Simulation summary

According to r2SCAN, AlMnSc [Imma, #74] has a volume per atom of 17.6 Å³/atom.
At the r²SCAN+rVV10 level, InSbS [C2/m, #12] shows a volume per atom of 29.5 Å³/atom.
At the r2SCAN level, a random alloy of Ta<sub>2</sub>Ni<sub>0.5</sub>Si<sub>0.5</sub> [I4/mcm, #140] shows a volume per atom of 15.8 Å³/atom.
At the r2SCAN level, a random alloy of BaSn0.2Zr0.8(PO4)2 [C2/m] shows a volume per atom of 14.9 Å³/atom.
According to r2SCAN, SnPd<sub>12</sub>Sc<sub>3</sub> [P4/mmm, #123] has a volume per atom of 15.8 Å³/atom.
At the r2SCAN level, a random alloy of (W<sub>0.25</sub>Ni<sub>0.75</sub>)<sub>2</sub>B [I4/mcm, #140] shows a volume per atom of 9.6 Å³/atom.
According to r2SCAN, a random alloy of SrZr0.875Sn0.125O3 [Pnma] has a volume per atom of 13.8 Å³/atom.
According to r²SCAN+rVV10, a random alloy of BiSbTe<sub>3</sub> [R-3m, #166] has a volume per atom of 34.0 Å³/atom.
According to r²SCAN+rVV10, a random alloy of Hg<sub>0.879</sub>Pb<sub>0.121</sub>Te [F-43m, #216] (remark: The cell didn't keep the structure that is given, since its atoms moved up to 1.2 Å from their sites and it was strained by 5%, so its values are those of a distorted form; The semilocal gap was 0.21 eV narrower at other k-points than at the end members' valleys, so the gap is too wide by about that) has a volume per atom of 34.4 Å³/atom.
According to r²SCAN+U, BaV2(P2O7)2 [P-1] has a volume per atom of 13.6 Å³/atom. In experiments on BaV2(P2O7)2 (C2/c), the volume is 12.52 Å³/atom (diffraction).
According to r2SCAN, tetragonal YOF [P4/nmm, #129] has a volume per atom of 13.3 Å³/atom. Measurements on YOF (R-3m) find a volume of 13.10 Å³/atom (diffraction).
According to r2SCAN, Ti<sub>5</sub>HfN<sub>5</sub> [C2/m, #12] has a volume per atom of 10.8 Å³/atom.
According to r²SCAN+rVV10, a random alloy of CdGeAs1.792P0.208 [I-42d] has a volume per atom of 24.6 Å³/atom.
According to r2SCAN, a random alloy of Cu3V0.5As1.5O8 [P-1] has a volume per atom of 11.9 Å³/atom.
According to r²SCAN+rVV10, anorpiment (As<sub>2</sub>S<sub>3</sub>) has a volume per atom of 24.7 Å³/atom. In experiments on As2S3 (P-1), the volume is 24.42 Å³/atom (diffraction).
According to r2SCAN, eta-Mn<sub>3</sub>N<sub>2</sub> has a volume per atom of 10.6 Å³/atom.
At the r2SCAN level, a random alloy of Y<sub>0.5</sub>Sc<sub>0.5</sub>B<sub>2</sub> [P6/mmm, #191] shows a volume per atom of 11.1 Å³/atom.
According to r2SCAN, Pd<sub>2</sub>CoSe<sub>2</sub> [Ibam, #72] has a volume per atom of 16.0 Å³/atom.
According to r²SCAN+U, NbV2O7 [Pa-3] has a volume per atom of 16.7 Å³/atom.
At the r²SCAN+U level, a random alloy of Co0.75Mg0.25F2 [P42/mnm] shows a volume per atom of 11.5 Å³/atom.
According to r2SCAN, a random alloy of Ni<sub>0.75</sub>Co<sub>2.25</sub>B [Pnma, #62] has a volume per atom of 9.3 Å³/atom.
At the r²SCAN+rVV10 level, a random alloy of CdSeS (S content 51.4%) [F-43m, #216] shows a volume per atom of 26.6 Å³/atom.
According to r2SCAN, Sc<sub>5</sub>As<sub>4</sub>Te [Immm, #71] has a volume per atom of 21.5 Å³/atom.
At the r²SCAN+rVV10 level, a random alloy of ZnTeSe (Se content 75.6%) [F-43m, #216] shows a volume per atom of 23.7 Å³/atom.